Q: What does HSE06 give for monoclinic V-Cu-Au compound V₁₀CuAu [C2/m] (+1.5% [010]/[100] shear strain)?
A: The theoretical band gap Eg is 0.00 eV.

Q: What does rev-vdW-DF2 give for YOCl [Pmmn]?
A: The E_f is -3.28 eV per atom.
Experimentally, YOCl (P4/nmm) has a formation enthalpy of -1020 kJ/mol, or -3.53 eV/atom (powder, 298 K, oxide melt drop solution calorimetry).

Q: What does r2SCAN give for AlCTa₂ MAX phase [P6₃/mmc]?
A: The theoretical band gap Eg is 0.00 eV.
Measurements on it find a band gap of 0 eV (211 MAX phase, a metal, no gap).

Q: What does r²SCAN-L give for cubic strontium tin selenide SrSnSe₃ [Pm-3m]?
A: The atomic volume is 29.5 Å³/atom.

Q: What does r2SCAN give for NaAlSe2 [I-42d]?
A: The hole effective mass (harmonic mean over directions) is 0.640 mₑ.

Task: estimate the LDA result for monoclinic indium gallium aluminum arsenide InGa₅Al₂As₈ [C2] (external pressure of 3 GPa).
Answer: theoretical Eg^dir 0.674 eV

Q: What does PBEsol give for monoclinic IKO₃ [P2₁/m]?
A: The frequency of the lowest Γ-point optical mode (negative values denote imaginary frequencies) is 40.13 cm⁻¹, the mean electronic dielectric constant ε∞ is 3.215 and the mean long-wavelength refractive index is 1.793.
Measurements on IKO3 (triclinic, P1) find a refractive index of 1.828 (single crystal, at 500 nm, middle principal value).

Q: What does LDA give for MgRh4CoGa2 [P4/mmm]?
A: The atomic volume is 12.9 Å³/atom.